Simulation summary

At the r2SCAN+rVV10 level, K2NbBr2Cl4 (C2/m) shows an electron effective mass for density of states calculations of 1.5 m0, a conduction-band effective DOS at 300 K of 4.7e+19 per cm³, a ΔE to next CB (same spin) of 0.04 eV, a spin splitting between the conduction band edges of 0.45 eV, a hole effective mass of 1.8 m0 and a hole DOS effective mass of 1.1 m0.

According to HSE06 hybrid DFT, CsB3O3F2(OH)2 (#14) has a calculated band gap of 7.98 eV.

At the r2SCAN meta-GGA level, Ni5Sb2 (#12) shows an atomic volume of 13.3 Å3/atom. In experiments on Ni5Sb2 (C2), the volume is 13.62 Å³/atom (diffraction).

At the r2SCAN+U level, KNiPuBr6 (#163) shows a mean K Bader volume of 23.1 Å^3, a mean Ni Bader volume of 11.5 Å^3, a mean Pu Bader volume of 21.7 Å^3 and a mean Br Bader volume of 40.6 Å^3.

According to r2SCAN meta-GGA, RuSn2 (I4/mcm) (remark: metallic, and in good metals electrons carry most of the heat) has an electronic thermal conductivity from the Wiedemann–Franz law at 300 K of 38 W/m-K, a K/G of 1.95, a longitudinal acoustic velocity of 4.84 km/s, a shear-wave speed cs of 2.67 km/s, an average speed of sound of 2.98 km/s, a Debye temperature θD of 329 K and a glass limit of κ_lat of 0.78 W/m-K.

According to HSE06 hybrid DFT, Rb2PbSnBi2 (#156) has a calculated band gap of 0.26 eV.

According to r2SCAN shifted to the HSE06 gap + SOC, LaAgPoS (#166) has a refractive index extrapolated to infinite wavelength of 3.04, a high-frequency dielectric constant of 9.23, a n(589 nm) of 3.83, a birefringence in the long-wavelength limit of 0.035, an optical birefringence at 589 nm of 0.265 and a photon energy hν at the 1 per micron onset of direct absorption of 1.57 eV.

According to r2SCAN meta-GGA, YMg11 (I41/amd) has an atomic volume of 23.8 Å3/atom.

According to r2SCAN meta-GGA, Ca2AuAs (#225) has an avg. Bader charge (Ca) of 1.41 e, an avg. Bader charge (Au) of -1.20 e and an avg. Bader charge (As) of -1.63 e.

According to r2SCAN meta-GGA, VNi2Ru (#123) has a hyperbolic spectral bandwidth Δ(ħω) of 0.00 eV and an absorptive part ε2 of the interband dielectric function averaged from 800 to 2500 nm of 72.

According to r2SCAN meta-GGA, MgAg6Al (#187) has an intensity reflection coefficient at 450 nm of 72 %, an intensity reflection coefficient at 550 nm of 83 %, an intensity reflection coefficient at 633 nm of 86 % and an intensity reflection coefficient at 650 nm of 86 %.

According to r2SCAN meta-GGA, PbC4N6 (#62) has an avg. Bader charge (Pb) of 1.53 e, an avg. Bader charge (C) of 1.79 e and an avg. Bader charge (N) of -1.45 e.

According to r2SCAN + SOC, Zr3TaFe8 (#160) has a magnetocrystalline anisotropy energy per unit volume of 1.39 MJ/m³, a magnetic anisotropy energy (MAE) of 0.19 meV per magnetic atom, a magnetic anisotropy field HK of 3.6 T, a dimensionless magnetic hardness (κ) of 1.36, a BH_max limit of 189 kJ/m³ and a spin-only saturation magnetization μ₀M_s of 0.97 T.

At the r2SCAN meta-GGA level, Na3CoMn3S8 (#166) shows a formation enthalpy of -0.97 eV/atom.

According to HSE06 hybrid DFT, C18H16N2O2S2 (P-1) has a calculated band gap of 3.75 eV.

According to r2SCAN meta-GGA, La3Rh7Ge2 (#166) has an abs. cross section per particle volume (small sphere in water, 400–700 nm) of 14 μm²/μm³ and an abs. cross section per particle volume (small sphere in water, 700–1350 nm) of 3.3 μm²/μm³.

According to HSE06 hybrid DFT, C21H17NO (#4) has a calculated band gap of 3.67 eV.

According to r2SCAN meta-GGA, Zr2BS (#194) has a C11 of 277 GPa, a C12 of 80.7 GPa, a C13 of 80.0 GPa, a C33 of 297 GPa and a C44 of 119 GPa.

According to HSE06 hybrid DFT, Tl3WI2Br6 (#2) has a largest sphere-integrated W moment magnitude of 1.27 μB, a largest sphere-integrated I moment magnitude of 0.18 μB and a largest sphere-integrated Tl moment magnitude of 0.16 μB.

According to r2SCAN meta-GGA, Ti3CuIn (#12) has a magnetization M of 0.00 Bohr magnetons per atom.

According to r2SCAN+U, CaUSi2O7 (#5) has a local magnetic moment on U of 1.69 μB.

At the HSE06 hybrid DFT level, SiSe2 (#36) shows a calculated minimum direct energy gap of 2.02 eV and a calculated band-gap energy (incl. SOC) of 1.84 eV. Experiment gives SiSe2 (phase not stated) a band gap of 2.4 eV.

According to r2SCAN meta-GGA, Mg2Pd4Sn3 (#12) has a mean Mg Bader volume of 5.9 Å^3, a mean Pd Bader volume of 22.1 Å^3 and a mean Sn Bader volume of 21.8 Å^3.

At the HSE06 hybrid DFT level, KH3PO3F (#14) shows a calculated minimum direct energy gap of 8.49 eV and a calculated band-gap energy (incl. SOC) of 8.49 eV.